DFT results

formula; symmetry; functional; mean atomic volume [Å3/atom]; lab value
NiAs2S4; C2/m; r²SCAN+rVV10; 21.3; -
Fr₂NiFeO₄; P2₁/m; r²SCAN+U; 19.0; -
PdInF₅; C2; r²SCAN; 14.2; -
Sn; P4₂/ncm; r²SCAN; 36.3; Sn (I41/amd): volume = 27.06 Å³/atom (298 K, diffraction)
MnSi₂B₂O₈; P321; r²SCAN+U; 10.1; -
AgGa₂ZrO₆; P2/c; r²SCAN; 11.1; -
NiCuAuSe; Cmcm; r²SCAN+rVV10; 17.2; -
BaCa₃TiAs₄; P4̄3n; r²SCAN; 28.2; -
ThNI; Pnma; vdW-DF-cx; 25.7; -
Ta₂BeC; P6₃/mmc; r²SCAN; 13.0; -
cubic Laves phase LuCo₂; -; r²SCAN; 14.7; volume = 15.06 Å³/atom (diffraction)
Ti₂TaO₂N₃; Cmcm; r²SCANh; 11.8; -
Sc₃AsO₆; P2₁/c; r²SCAN+rVV10; 12.4; -
VNiSi; Pnma; r²SCAN; 12.2; -
HfNb₂O₇; C2/c; r²SCAN; 12.3; -
Co3ZrO5; Pc; r²SCAN+U+rVV10; 11.6; -